According to r²SCAN+D3(BJ), C8H24Cl2CuN4O8 in P-1, No. 2 has a formation energy of -0.2 eV atom⁻¹. According to HISS, FeCo3Pt intermetallic in P21/m, No. 11 (+1.5% equibiaxial strain in (001), other strain components zero) (remark: doubtful: the cells may be in different spin or electronic states, so their differences needn't come from the stated change) has an electronic DOS in a window of about ±0.2 eV centered on the Fermi energy of 0.207 states/eV per atom, a spin polarisation of the electronic states near the Fermi level of -13.49 % and a largest single-site spin moment (m_max) of 3.424 μB. At the hybrid DFT (HSE06) level, Pt2Au intermetallic in Fd-3m, No. 227 shows an electronic DOS in a window of about ±0.2 eV centered on the Fermi energy of 0.355 states/eV per atom. At the DFT (PBEsol) level, AlHfTaO6 in P42nm (on the lattice of AlGeTaO6) shows a calculated lowest direct band-gap energy E_dir of 2.885 eV. At the DFT (PBEsol) level, Sc2MnCuSn4 in Amm2 shows a V/N of 20 Å3/atom. According to DFT (PBEsol), NaAuSe2 in C2/m has a formation energy of -0.5 eV atom⁻¹. According to hybrid DFT (HSE06), Ag2ZnSnSTe3 in Cm, No. 8 has a calculated lowest direct band-gap energy E_dir of 0.456 eV. According to rev-vdW-DF2, Cr2Se2ClI in Pmm2 (remark: without LO-TO splitting) has a highest-frequency Γ mode without LO–TO splitting of 301 1/cm. According to DFT (r2SCAN), In6WO12 (indium tungsten oxide) in R-3, No. 148 (with the lattice vectors of Tl6WO12) has a calculated electronic band gap of 1.7 eV. At the SevenNet-l3i5 (machine-learned potential) level, Ca3Ag4In2 intermetallic in C2/m, No. 12 shows a Hill-averaged shear modulus GH of 15.37 GPa, an E_Hill of 41.38 GPa, a ν (Hill average) of 0.346, a polycrystalline longitudinal elastic wave velocity vl of 3.359 km s⁻¹, a transverse wave speed cT in a polycrystalline solid of 1.629 km s⁻¹ and a Debye temperature from elastic constants of 186.7 K. According to SevenNet-l3i5 (machine-learned potential), WSi3C4 in R3m, No. 160 has a K0 of 221 GPa. According to DFT (r2SCAN), Ca2MgPt4Ge3 in P-4m2 (-1% biaxial strain in the (110) plane) has a cell parameter a of 4.237 Å, a c-axis lattice parameter of 10.57 Å, a density ρ of 9.656 g/cm3, an avg. NN distance rNN of 2.630 Å, a minimum distance from Ge to its nearest neighbors of 2.425 Å and a distance from germanium to the furthest atom in its first coordination sphere of 2.591 Å. At the TASK level, K2InSbI6 in R3, No. 146 shows a calculated lowest direct band-gap energy E_dir of 1.544 eV. According to MACE-MPA-0 (machine-learned potential), Pt2Ag5Au5 in Pmmm (+2% uniaxial strain along [010], other dimensions held) has a ΔE vs. the undeformed cell of 3.059 meV atom⁻¹ and a σ (uniaxial, tension positive) of 2.738 GPa. At the DFT (PBEsol) level, MgZn3SeTe3 in R3m, No. 160 (with the lattice vectors of MgCd3SeTe3) shows a CBM effective mass of 0.07 m₀. According to rev-vdW-DF2, SeTe in C2/m (+1% biaxial strain in the (001) plane) has an electronic DOS in a window of about ±0.2 eV centered on the Fermi energy of 0.346 states/eV per atom, a mean carrier speed at the Fermi energy of 7.530 10⁵ m/s, a ΔE vs. the undeformed cell of 0.990 meV atom⁻¹ and a direction-averaged in-plane stress σip (positive for tension) of 0.473 GPa. At the DFT (r2SCAN) level, RbLi2BrCl2 in Immm, No. 71 shows a calculated electronic band gap of 5.6 eV. At the AM05 level, Fe2PtNi3 intermetallic in P4/mmm, No. 123 shows an electronic DOS in a window of about ±0.2 eV centered on the Fermi energy of 1.051 states/eV per atom, a spin polarisation of the electronic states near the Fermi level of -51.54 % and a largest single-site spin moment (m_max) of 2.621 μB. At the DSH level, C14H14B2N2O12Pt in P-1, No. 2 (under an applied pressure of 3 GPa) shows a calculated lowest direct band-gap energy E_dir of 4.765 eV. At the SCAN+rVV10 level, TaWSSe3 in P-3m1, No. 164 (under an applied pressure of 2 GPa) shows a V/N of 20 Å3/atom. At the OFR2 level, MoZrCN in P4mm, No. 99 shows an electronic DOS in a window of about ±0.2 eV centered on the Fermi energy of 0.571 states/eV per atom. According to HSE06+D3, C4H20Cl6Ir2O6 in P-1, No. 2 (ε_[100] = +1.5%, uniaxial) has a distance from carbon to the furthest atom in its first coordination sphere of 1.091 Å and a ⟨ε⊥⟩ of -0.293 %. According to hybrid DFT (HSE06), magnesium sulfide (MgS) in P3m1, No. 156 has a calculated lowest direct band-gap energy E_dir of 4.525 eV and a harmonic average of the effective mass of holes over crystal directions of 0.852 m₀. At the DFT (r2SCAN) level, CsCdZn3As3 (cesium cadmium zinc arsenide) in Pmm2, No. 25 shows a median ħω of optical transitions of 3.624 eV. At the N12 level, BaRu2Ga5 intermetallic in Immm, No. 71 (+1% (001) biaxial strain) shows an electronic DOS in a window of about ±0.2 eV centered on the Fermi energy of 0.528 states/eV per atom. At the PET-OMAD-S (machine-learned potential) level, Ba3SSe2 in Immm, No. 71 shows a K0 of 40 GPa. According to PET-OMat-S (machine-learned potential), LaCr12 intermetallic in I4/mmm, No. 139 has a V/N of 13 Å3/atom. At the DFT (r2SCAN) level, titanium carbide (TiC) in P63/mmc, No. 194 (under an applied pressure of 4 GPa) shows a V/N of 11 Å3/atom. Measurements on TiC (Fm-3m) at ambient pressure find a volume of 10.13 Å³/atom (diffraction). At the SOGGA level, YTaN2O in Pmc21 (at 5 GPa) shows a V/N of 12 Å3/atom. According to LAK, TaPt6Sn in P4/mmm (on the lattice of TaPt6Ga) has an electronic DOS in a window of about ±0.2 eV centered on the Fermi energy of 0.438 states/eV per atom. According to MGGAC, InTa3Bi5 in P6/mmm (-3% biaxial strain in the (10-10) plane, other dimensions held) has an electronic DOS in a window of about ±0.2 eV centered on the Fermi energy of 0.509 states/eV per atom. At the PET-OMat-S (machine-learned potential) level, SrRu2SiP in I4mm shows a lowest optical phonon frequency at Γ (imaginary shown as negative) of 116.8 1/cm.